Benchmark for EuMn2As2 (P-3m1)

Lattice constant a
- calculated, PBEsol: 4.044 Å
- lab: 4.285 Å (trigonal CaAl2Si2-type, 300 K, hexagonal setting, powder XRD)

Lattice constant c
- calculated, PBEsol: 6.906 Å
- lab: 7.222 Å (trigonal CaAl2Si2-type, 300 K, hexagonal setting, powder XRD)